First-principles data

With r²SCAN+rVV10, we obtain for Cu4Ge2PdRh4Zn7 (P4/mmm) a heat of formation of -0.34 eV/atom.

With r2SCAN, we obtain for ScHf5S8 (Cm) a heat of formation of -1.77 eV/atom.

Calculations on As3Be2SbSiSn (P2221) with HSE06 yield a computed electronic band gap of 1.07 eV.

With r²SCAN with the RPA's correction, we obtain for a neutral vacancy on the O sublattice in normal spinel Mg2O4Ti (Fd-3m) a V_O formation energy (RPA-corrected) of 6.84 eV.

Calculations on H8La3Na11O6 (Cmmm) with HSE06 yield a computed electronic band gap of 4.41 eV.

Calculations on Ni2SbTaTe2 (P21/m) with r²SCAN+rVV10 yield an E_exf of 29.1 meV Å⁻² and an exfoliation energy excluding the vdW contribution of 10.2 meV Å⁻².

With r²SCAN+rVV10, we obtain for B4Bi3Br5 (P1) a rigidity modulus of 6 GPa and a Young's modulus of 17 GPa.

Calculations on cubic perovskite O3RbU with r2SCAN yield a heat of formation of -3.18 eV/atom. Experimentally, it has a formation enthalpy of -1521 kJ/mol (298.15 K, solution calorimetry).

With r2SCAN, we obtain for SiTe3Y4 (Cmmm) a rigidity modulus of 39 GPa and a Young's modulus of 96 GPa.

Calculations on AlIrO8Ta2 (Cmm2) with HSE06 yield a computed electronic band gap of 2.68 eV.

Calculations on CNTh (C2/m) with HSE06 yield a computed electronic band gap of 2.57 eV.

Calculations on Cu4GeO6 (C2) with r²SCAN+U+rVV10 yield a rigidity modulus of 20 GPa and a Young's modulus of 52 GPa.

Calculations on GdLiMo2O8 (P2/c) with r2SCAN yield a rigidity modulus of 34 GPa and a Young's modulus of 90 GPa.

With r²SCAN+rVV10, we obtain for CsTi9AlSn2Bi4 (P-6m2) a bulk modulus K of 39 GPa.

With r2SCAN, we obtain for Pt2SbSn (P21/m) a total magnetic moment per atom of 0.00 μ_B/atom.

With r²SCANh, we obtain for orthorhombic N2SiZn (Pna21) a computed minimum direct band gap of 5.03 eV, a calculated density of 4.93 g/cc and a decomposition energy ΔEd (compound minus competing phases) of -212 meV atom⁻¹.

With r²SCAN+rVV10, we obtain for AlAs4Ga2In (Pmn21) a bulk modulus K of 71 GPa.

With r2SCAN, we obtain for B24Ba70K3O72P23 (P-3m1) a calculated density of 4.53 g/cc, a decomposition energy ΔEd (compound minus competing phases) of 19 meV atom⁻¹ and a cohesive energy of 5.46 eV/atom.

With r2SCAN, we obtain for Cd2O5Zn3 (Pna21) a cell volume per atom of 13.4 Å³/atom.

With r2SCAN, we obtain for the (110) surface of Ni3Al2Ge (P4/mmm) (no spin) a surface formation energy of 1.22 J/m².

With r²SCANh, we obtain for N32Si15SnZn16 (P1) a computed electronic band gap of 4.40 eV.

With r²SCAN+rVV10, we obtain for Ca4Mg2RuO4 (I4/mmm) a calculated density of 3.90 g/cc, a decomposition energy ΔEd (compound minus competing phases) of 81 meV atom⁻¹, a cohesive energy of 5.11 eV/atom and a DOS at EF of 0.23 per eV per atom.

Calculations on TlNi15AlSi7O32 (Cm) with r²SCAN+U yield a cell volume per atom of 9.6 Å³/atom.

With HSE06, we obtain for Bi3Ca2F20K3Sr2 (Cmm2) a computed minimum direct band gap of 6.26 eV.